Simulation summary

* 1T-HfSe2 (P-3m1): HSE06 hybrid DFT computed smallest direct gap 2.168 eV; vs experiment: smallest direct gap = 2.02 eV (1T, reflectivity)
* Ga<sub>2</sub>LiNaSe<sub>4</sub> (C222<sub>1</sub>), +1% uniaxial strain along [010]: DFT (PBE) computed smallest direct gap 2.001 eV
* GeSi<sub>3</sub>O<sub>8</sub> (P-4), +2% uniaxial strain along [100]: HSE06@PBE computed smallest direct gap 7.057 eV
* SiO<sub>2</sub> (P6<sub>2</sub>22), +0.75% uniaxial strain along [1-100]: HSE06@PBE computed smallest direct gap 7.647 eV; vs experiment: unstrained SiO2 (P42/mnm): optical gap = 8.75 eV (single crystal, 290 K, optical absorption threshold)
* Ge<sub>3</sub>Si<sub>7</sub> (Cm), +2% biaxial strain in the (100) plane: PBE0@PBE computed smallest direct gap 2.071 eV
* TaInBa<sub>2</sub>O<sub>6</sub> (P4/mmm), -1.5% biaxial strain in the (110) plane: LAK computed smallest direct gap 2.402 eV
* wurtzite CuI (P6<sub>3</sub>mc): TPSS computed smallest direct gap 1.454 eV; vs experiment: CuI (F-43m): band gap = 2.95 eV
* TiO<sub>2</sub> (P4<sub>2</sub>/nmc), on the lattice of HfO2: WC computed smallest direct gap 2.108 eV; vs experiment: unstrained TiO2 (anatase, I41/amd): smallest direct gap = 3.5 eV
* B<sub>2</sub>NP (P3m1): DFT (PBE) computed smallest direct gap 0.920 eV
* Nb<sub>2</sub>SrO<sub>6</sub> (P4/mmm), +2.25% biaxial strain in the (001) plane, other dimensions held: HSE06@PBE computed smallest direct gap 3.992 eV; vs experiment: unstrained Nb2SrO6 (P21/c): band gap = 4.18 eV (powder, UV-vis diffuse reflectance absorption edge)
* InAl<sub>2</sub>Sc<sub>3</sub>N<sub>6</sub> (C2/m), -1.5% biaxial strain in the (001) plane: r2SCAN meta-GGA computed smallest direct gap 1.204 eV
* CdBi2Te4, sheet, on the lattice of MnBi2Te4: DFT (PBEsol) computed smallest direct gap 1.114 eV